Computed values

| Formula | Symmetry | Case | Theory | Remark | Result | experimental value |
|---|---|---|---|---|---|---|
| CsC2N5 | C2/c | (001) surface, 9.0 Å film | SevenNet-0+D3(BJ) (machine-learned potential) | - | specific surface energy 0.12 J m-2 | - |
| Cr1 N4 Ti3 | Pmmm | neutral N vacancy defect (site 3 of 3), 32-atom cell | DFT-HSE06 | doubtful | total spin moment per cell 8.642 μ_B | - |
| Ag1 Ti1 Zr1 | I4mm | - | v2-sregTM | - | D(E) averaged from about 0.2 eV below to about 0.2 eV above EF 0.664 states/eV per atom; average Fermi velocity 3.367 10⁵ m/s | - |
| Ag3 K1 Te2(110) slab | C2/m | 8.6 Å film | MS-B86bl | doubtful: it includes the strain energy of another functional's geometry | specific surface energy 0.18 J m-2 | - |
| 2H-ScCuO2 | - | Sc-site W, 1 in 8 | DFT-r2SCAN | - | total spin moment per cell 3.001 μ_B; maximum local spin moment 2.159 μ_B | - |
| O12 Ta1 Ti5 | C2/m | neutral Ti vacancy defect (site 1 of 3), 36-atom cell | GFN1-xTB (tight binding) | - | D(E) averaged from about 0.4 eV below to about 0.4 eV above EF 0.830 states/eV per atom | - |
| TiAl3-type Pd3In | I4/mmm | Pb substituting for Pd (site 2 of 2), 1 in 24 | DFT-r2SCAN | doubtful | substitution energy 1.12 eV | - |
| ScCuIn | P-62m | (10-10) surface, 12.7 Å film | DFT-r2SCAN | - | D(E) averaged from about 0.2 eV below to about 0.2 eV above EF 0.549 states/eV per atom | - |
| Al3 Rh1(0001) slab | P63/mmc | 11.6 Å film | DFT-PBEsol | - | D(E) averaged from about 0.2 eV below to about 0.2 eV above EF 0.559 states/eV per atom | - |
| Mn2Cl2BrI | Cm | - | rVV10 | - | maximum local spin moment 4.472 μ_B | - |
| C3 Mo3 Ta1 W2 | Cm | neutral C vacancy defect (next to 4 Mo, 1 Ta and 1 W), 27-atom cell, from the pure elements | DFT-PBEsol | - | formation enthalpy 1.10 eV | - |
| As3 Ga8 Sb5 | P1 | neutral As vacancy defect (site 1 of 3), 32-atom cell | DFT-PBEsol | - | D(E) averaged from about 0.4 eV below to about 0.4 eV above EF 0.134 states/eV per atom | - |
| Ca4Au3Bi | R-3m | - | vdW-DF-cx | - | D(E) averaged from about 0.4 eV below to about 0.4 eV above EF 0.507 states/eV per atom | - |
| Sb4 Te3 | R-3m | Sb-site Mn (6-fold site), 1 in 28 | SevenNet-l3i5 (machine-learned potential) | - | substitution energy 0.05 eV | - |
| Cd3 Mg1 S1 Se3 | Cm | - | HSEsol | - | CBM effective mass 0.14 m_0 | - |
| Ge2 La2 Pd1 | C2/m | neutral interstitial H, 30-atom cell | r2SCAN+SOC | - | D(E) averaged from about 0.4 eV below to about 0.4 eV above EF 0.491 states/eV per atom | - |
| Re1 S4 Ta1 | P-1 | S-site Br (site 3 of 4), 1 in 24 | SevenNet-l3i5 (machine-learned potential) | doubtful: it includes the strain energy of another functional's geometry | substitution energy 0.13 eV | - |
| A15 Nb3Te | - | Nb-site Sc, 1 in 24 | SevenNet-l3i5 (machine-learned potential) | - | substitution energy -0.40 eV | - |
| Fe1 Pt4(110) slab | I4/m | 4.3 Å film | MEAM (force field) | - | specific surface energy 2.72 J m-2 | - |
| Cu3PSe4 | Pmn21 | Fe substituting for Cu (site 2 of 2), 1 in 12 | DFT-HSE06 | - | substitution energy 0.29 eV | - |
| Mo5 Ti3(010) slab | C2/m | 6.7 Å film | DFT-HSE06 | doubtful: it includes the strain energy of another functional's geometry | specific surface energy 2.72 J m-2 | - |
| Cd3 Mg2 Te5 | C2 | - | HSE03 | - | calculated smallest valence-to-conduction band gap at the same k-point 2.012 eV | Cd0.6Mg0.4Te (alloy, F-43m): band gap = 2.35 eV (film, 5 K) |
| YbFe2Ge2 | I4/mmm | (100) surface, 3.9 Å film | DFT-r2SCAN | 4f moments left out | D(E) averaged from about 0.2 eV below to about 0.2 eV above EF 0.529 states/eV per atom; spin polarization near the Fermi level 17.40 %; maximum local spin moment 2.396 μ_B | - |
| Cr1 H6 K2 Na1(110) slab | Fm-3m | 11.4 Å film | GAM | - | ionization potential 4.24 eV | - |
| Hg3 Se4 Zn1 | I-42m | neutral Se vacancy defect, 32-atom cell | r2SCAN+SOC | - | calculated largest spacing between adjacent energy levels near the Fermi level 0.472 eV; calculated highest occupied to lowest unoccupied eigenvalue gap 0.472 eV | - |
| Al1 Ru1 Zr1 | P31m | neutral Al vacancy defect, 27-atom cell | SCAN | - | D(E) averaged from about 0.4 eV below to about 0.4 eV above EF 0.644 states/eV per atom | - |
| Ag1 Fr1 S1(100) slab | Cmcm | 10.7 Å film | DFT-HSE06 | - | ionization potential 4.65 eV | - |
| Al1 As2 Hf6(10-10) slab | P-62m | 6.3 Å film | DFT-PBEsol | - | D(E) averaged from about 0.2 eV below to about 0.2 eV above EF 1.263 states/eV per atom | - |
| Mn1 Pt2 Ta1 | I4/mmm | Ta-site Nb, 1 in 9 | HISS | - | D(E) averaged from about 0.4 eV below to about 0.4 eV above EF 0.349 states/eV per atom; spin polarization near the Fermi level -35.48 %; total spin moment per cell 30.88 μ_B; maximum local spin moment 4.127 μ_B | - |
| C11b Ti2Pd | - | Pd-site As, 1 in 9 | HISS | - | D(E) averaged from about 0.4 eV below to about 0.4 eV above EF 0.497 states/eV per atom | - |
| In2 Nb1 Rh3 | P4/mmm | - | MACE-MPA-0 (machine-learned potential) | - | elastic stiffness c44 75.52 GPa; polycrystalline Poisson's ratio ν (Hill average) 0.322; longitudinal acoustic velocity (polycrystalline average) 4.728 km s⁻¹; shear sound speed (polycrystalline) 2.421 km s⁻¹; ΘD (elastic) 315.7 K | - |
| Co8 Cr1 Fe3 | Cm | - | DFT-PBEsol | doubtful | net magnetization 1.18 μB/atom | - |